With DFT-LDA, we obtain for a freestanding sheet of monoclinic NbFeTe3 in P21/m (N = 2 layers) a total magnetic moment per atom of 0.36 μB/atom.
With GGA-PBE, we obtain for the (111) surface of L12 Ni3Fe in Pm-3m (6.1 Å film) a total magnetic moment per atom of 1.24 μB/atom.
With GGA-PBEsol, we obtain for the (10-10) face of hexagonal FeSb (iron monoantimonide) in P63/mmc (10.3 Å thick layer) (remark: doubtful) a total magnetic moment per atom of 0.71 μB/atom.
With GGA-PBEsol, we obtain for B2 iron rhodium (110) (10.6 Å thick layer) a total magnetic moment per atom of 2.12 μB/atom.
With GGA-PBEsol, we obtain for a slab cut parallel to the (100) plane of CoFe4 (around 11 Å thick, {211} surface in the parent cubic setting, substitutional Mn on the outermost Fe sites) a total magnetic moment per atom of 2.51 μB/atom.
With r2SCAN+rVV10, we obtain for C14 Co2Ta (10-10) (12.4 Å thick layer) a total magnetic moment per atom of 1.01 μB/atom.
With r2SCAN+rVV10, we obtain for a sheet of H2NiO2 in P-3m1 (3 layers) a total magnetic moment per atom of 0.40 μB/atom.
With GGA-PBE, we obtain for cubic PdFe7 in Im-3m a total magnetic moment per atom of 2.33 μB/atom.
With r2SCAN meta-GGA, we obtain for Mn3Co2IrGe6 in Cmmm a total magnetic moment per atom of 0.51 μB/atom.
Calculations on cubic AlFe2W (110) in Fm-3m (6.2 Å thick layer) with r2SCAN meta-GGA (remark: not the ground state) yield a total magnetic moment per atom of 0.61 μB/atom.
With GGA-PBE, we obtain for a slab cut parallel to the (100) plane of AlMn2Sb (slab thickness of about 10 Å, indexed in the ordered cell, Sb atoms nearest the surface replaced with Bi) a total magnetic moment per atom of 1.35 μB/atom.
Calculations on the (11-20) surface of NiPt in R-3m (9.4 Å film) with GGA-PBE yield a total magnetic moment per atom of 0.57 μB/atom.
With GGA-PBEsol, we obtain for orthorhombic InAlCoMn in Imma a total magnetic moment per atom of 0.63 μB/atom.
With GGA-PBEsol, we obtain for a (001) film of ScSe (about 8 Å thick, with Mn for the outermost Sc) a total magnetic moment per atom of 1.51 μB/atom.
Calculations on orthorhombic Sn2Mn3V2Ta in Amm2 with GGA-PBE yield a total magnetic moment per atom of 0.57 μB/atom.
With GGA-PBEsol, we obtain for CsCl-type CoTi a total magnetic moment per atom of 0.00 μB/atom.
Calculations on cubic FeMn (110) in Pm-3m (5.9 Å thick layer) with rSCAN yield a total magnetic moment per atom of 2.36 μB/atom.
With GGA-PBEsol, we obtain for the (100) surface of TiVO4 in I-4m2 (7.5 Å film) a total magnetic moment per atom of 0.14 μB/atom.
Calculations on L12 GaFe3 (111) (6.3 Å thick layer) with DFT-LDA yield a total magnetic moment per atom of 1.41 μB/atom.
Calculations on orthorhombic PbZnMnTi in Pmm2 with GGA-PBE yield a total magnetic moment per atom of 0.67 μB/atom.
With r2SCAN+rVV10, we obtain for L12 PdFe3 (111) in Pm-3m (4.2 Å thick layer) a total magnetic moment per atom of 2.38 μB/atom.
Calculations on β-cobalt (001) (6.9 Å thick layer) with DFT-LDA yield a total magnetic moment per atom of 1.65 μB/atom.
Calculations on trigonal PtCrTe2 (11-20) in P-3m1 (8.4 Å thick layer) with GGA-PBE yield a total magnetic moment per atom of 0.76 μB/atom.
With GGA-PBEsol, we obtain for the (100) surface of Co3Pd in Imm2 (3.9 Å film) a total magnetic moment per atom of 1.50 μB/atom.
Calculations on a slab cut parallel to the (11-20) plane of NiAs (nickel arsenide) (~7 Å thick, outermost Ni replaced by Fe) with GGA-PBEsol yield a total magnetic moment per atom of 0.33 μB/atom.
Calculations on the (110) surface of CoGe in Pm-3m (8.2 Å film) with AM05 yield a total magnetic moment per atom of 0.11 μB/atom.
With revPBE, we obtain for the (10-10) face of rhombohedral CoAl (cobalt aluminide) in R-3m (6.2 Å thick layer) a total magnetic moment per atom of 0.37 μB/atom.
Calculations on the (010) surface of FeNiB2 in Amm2 (8.6 Å film) with GGA-PBEsol yield a total magnetic moment per atom of 0.25 μB/atom.
Calculations on monoclinic NiMn2Pt2CoFe2 in C2/m with GGA-PBE yield a total magnetic moment per atom of 1.93 μB/atom.
With GGA-PBE, we obtain for rhombohedral BiMnSbTe4 in R3m a total magnetic moment per atom of 0.71 μB/atom.
With GGA-PBE, we obtain for spinel cadmium chromium selenide in Fd-3m a total magnetic moment per atom of 0.86 μB/atom. In experiments on it, the saturation moment per atom is 0.8543 μB (magnetometry).
With vdW-DF-C09, we obtain for triclinic Fe2BaP2O8 (100) in P-1 (4.0 Å thick layer) a total magnetic moment per atom of 0.62 μB/atom.